Computed values

Bi2Ti4O11 (C2/c) by HSE06 hybrid DFT => ion-clamped dielectric constant 5.38, lowest zone-centre optical mode frequency 48 cm⁻¹, highest optical phonon frequency for q → 0 including the nonanalytic term 977 cm⁻¹
potassium thioantimonate (Cmc2_1) by r2SCAN meta-GGA (remark: without LO-TO splitting) => ω_max(Γ) 378 cm⁻¹; vs expt.: highest zone-centre phonon 390 cm⁻¹ (powder, Raman)
ScAlCO (P3m1) by r2SCAN meta-GGA => volumetric mass density 3.58 g/cm^3, formation energy with respect to competing phases 11 meV per atom, E_coh per atom 6.44 eV/atom
LiLaGeSe4 (Ama2) by at 0 K, r2SCAN+rVV10 => max. clamped EO coefficient r_ij 5.62 pm/V, constant-strain EO figure of merit n³r in the most favorable direction 97.7 pm/V, maximum clamped n³r/ε (ε along the applied field) 7.40 pm/V
Pa2V3Os (R-3m) by r2SCAN meta-GGA (remark: the magnetic order is undecided) => largest site-resolved magnetic moment 0.35 μB, spontaneous magnetization 0.00 T, magnitude of the spin polarisation of the Fermi-level density of states 0.0 %, ferromagnetic stabilization energy relative to the lowest competing magnetic order -1 meV per magnetic atom
LaTcGe (P4/nmm) by r2SCAN meta-GGA => volumetric mass density 7.55 g/cm^3, formation energy with respect to competing phases 124 meV per atom, E_coh per atom 5.24 eV/atom, electronic DOS g(E_F) 0.47 per eV per atom
NaSnP (R3m) by r2SCAN meta-GGA => ion-clamped dielectric constant 8.97, lowest optical phonon frequency 99 cm⁻¹, highest optical phonon frequency for q → 0 including the nonanalytic term 323 cm⁻¹, frequency of Na vibrating in phase with its periodic images 118 cm⁻¹
Lu4N2Se3 (C2/m) by r2SCAN+rVV10 => volumetric mass density 8.45 g/cm^3, formation energy with respect to competing phases 45 meV per atom, E_coh per atom 6.08 eV/atom
BaGaH5 (F-43m) by r2SCAN, static, by perturbation theory => powder d_eff in the static limit 1.35 pm/V, zero-frequency NLO coefficient d for co-polarized fields, maximized over direction 1.84 pm/V
Cs2ZnSiO4 (I-4) by HSE06 hybrid DFT => calculated minimum direct band gap 5.77 eV
MgBeF4 (I4_1/a) by r2SCAN meta-GGA => formation enthalpy -3.59 eV/atom
SrIrAs (P2_13) by r2SCAN+rVV10 => volumetric mass density 8.52 g/cm^3, E_coh per atom 5.08 eV/atom, electronic DOS g(E_F) 0.207 per eV per atom
La4O5Br2 (P-4m2) by r2SCAN meta-GGA => volume per atom 20.8 Å^3/atom
K2AgSb (Cmcm) by HSE06 hybrid DFT => net spin moment 0.00 μ_B/atom
TlB2N2 (Pmc2_1) by r2SCAN+rVV10 => plasma energy (minimum over polarisation directions) 2.91 eV, α_sol (flat surface) 35 %, Q_LSP (−ε′/ε″) at 633 nm 4.73, reflectance R at λ = 633 nm 61 %
Li2Pt2H3 (Cmmm) by r2SCAN meta-GGA => r2SCAN plasma frequency 8.06 eV, r2SCAN square-wire resistivity ρ (w = 8 nm, T = 300 K) 7.0 uOhm cm, phonon contribution to the resistivity at 77 K (Ziman formula, r2SCAN meta-GGA) 0.41 uOhm cm, temperature coefficient of resistivity (TCR) due to electron-phonon scattering at 300 K, calculated with r2SCAN 0.566 % per K, Drude relaxation time at 300 K (r2SCAN) 17.7 fs, resistivity anisotropy ρ_max/ρ_min 1.91
Na3MgPd2Cd4 (P4/mbm) by r2SCAN, for the best-conducting or the mean polarisation => first plasmon energy E_p (best-conducting or mean polarisation) 7.63 eV
In3Ta3O6(BO3)2 (P31m) by r2SCAN+rVV10 => volume per atom 13.3 Å^3/atom
Zr2InC MAX phase by r2SCAN meta-GGA => α_sol (flat surface) 48 %, Q_LSP (−ε′/ε″) at 633 nm 0.00, reflectance R at λ = 633 nm 49 %, visible light transmittance of a film 10 nm thick 24 %, reflectivity difference ΔR between polarisations at λ = 633 nm 4 points, imaginary part of the interband dielectric function averaged over 800–2500 nm 21.4
K2IrSe6 (R-3) by r2SCAN+rVV10 => α_sol (flat surface) 73 %, Q_LSP (−ε′/ε″) at 633 nm 0.00, reflectance R at λ = 633 nm 27 %, visible light transmittance of a film 200 nm thick 2 %, reflectivity difference ΔR between polarisations at λ = 633 nm 3 points
Li4Bi2Te (I4/mmm) by r2SCAN meta-GGA => α_sol (flat surface) 42 %, Q_LSP (−ε′/ε″) at 633 nm 1.07, reflectance R at λ = 633 nm 63 %, visible light transmittance of a film 10 nm thick 76 %
Cs2CaHfO4 (I-4) by r2SCAN meta-GGA => formation enthalpy -2.75 eV/atom
TlF (Cmcm) by r2SCAN+rVV10 => lowest zone-centre optical mode frequency 29 cm⁻¹, highest optical phonon frequency for q → 0 including the nonanalytic term 337 cm⁻¹, mean polar phonon frequency 94 cm⁻¹
ZnBe4S5 (Imm2), temperature: 300, bands: hse06, carriers: holes, doping: 19 by strained cells' levels (r2SCAN, without spin-orbit coupling) => deformation potential E_def of the valence band 3.2 eV